Simulation summary

crystal	space group	system	theory	volume [Å³/atom]	lab value
TiIrSi	Pnma	-	DFT (PBEsol)	14.3	-
FePt3	I4/mmm	-	HSE06 hybrid DFT	14.8	FePt3 (Pm-3m): volume 14.42 Å³/atom (diffraction)
Rb₂Li₂SSe	P4mm, tetragonal	-	r2SCAN meta-GGA	25.0	-
CsRbHfCl₂I₄	Cm, monoclinic	-	DFT-LDA	34.3	-
K₃TaSeTe₃	R3m, rhombohedral	+1.6% uniaxial strain along [1-100]	r2SCAN meta-GGA	38.0	-
Au₃Zn₂Al	Cmmm, orthorhombic	-	r2SCAN meta-GGA	15.7	-
HfAuPtZn	F4̄3m, cubic	-	MACE-MPA-0 (machine-learned potential)	17.2	-
HfTaPt₄	Pmmm, orthorhombic	-	PET-OMat-S (machine-learned potential)	16.9	-